Computed values

[r2SCAN+rVV10] NbOF₃ (Cmcm, #63): bulk modulus K = 72 GPa
[DFT-LDA] LiCa2Os3 (P63/mmc): shear modulus μ = 58 GPa, modulus of elasticity = 152 GPa
[DFT (r2SCAN)] MgSb2O5 (P-1): bulk modulus K = 29 GPa
[DFT (r2SCAN)] InPd₃Fe (Cmmm, #65): mass per unit volume = 10.48 g/cm^3, E_hull (compound itself excluded from the hull) = 37 meV/atom, E_coh = 4.23 eV atom⁻¹, DOS(E_F) = 0.36 per eV per atom
[r2SCAN+rVV10] MgBiSbO₆ (P4̄2₁m, #113): mean atomic volume = 12 Å³/atom
[DFT (r2SCAN)] BaNb8O14 (Pbam): total magnetic moment per atom = 0.0 μB/atom
[the study of doping limits (r2SCAN, against HSE06's band edges)] CuZnGaO2(SO4) (Cc): n-type doping limit (E_CBM − E_F) = 1.45 eV
[DFT (r2SCAN)] W₃Al₂N₆ (P6₃/mcm, #193): calculated direct band gap = 1.19 eV
[r2SCAN+U] Zn₂Fe₃Se₆O₂₄ (P1̄, #2) (remark: the magnetic order is undecided): total magnetic moment per atom = 0.4 μB/atom
[hybrid DFT (HSE06)] Mg₂PbO₄ (P4₁22, #91): calculated band-gap energy = 2.9 eV
[DFT (r2SCAN)] Ti₃CrO₈ (Pmmm, #47): mass per unit volume = 4.39 g/cm^3, E_hull (compound itself excluded from the hull) = 43 meV/atom, E_coh = 6.34 eV atom⁻¹, DOS(E_F) = 0.14 per eV per atom
[DFT (r2SCAN)] TaO₅As (P4₁2₁2, #92): r2SCAN-calculated ε_inf = 3.39
[r2SCAN, quasi-harmonic to first order] Ti₄Na₂O₉ (C2/m, #12): average linear CTE at 300 K (r2SCAN) = 7.7 ppm/K, r2SCAN average linear TEC in the range 300–1000 K = 8.9 ppm/K, mode-averaged Grüneisen parameter at 300 K calculated with the r²SCAN functional = 0.95, constant-volume thermal pressure coefficient at 300 K from the r2SCAN functional = 2.59 MPa/K
[r2SCAN+rVV10] zinc blende CaTe: mean atomic volume = 44 Å³/atom [experiment: CaTe (Fm-3m): volume = 31.93 Å³/atom (diffraction)]
[r2SCAN+U] TiNi₄O₆ (Fddd, #70): formation energy from the elements = -1.7 eV atom⁻¹
[r2SCAN+rVV10] BeSi4Te (P3m1): shear modulus μ = 57 GPa, modulus of elasticity = 139 GPa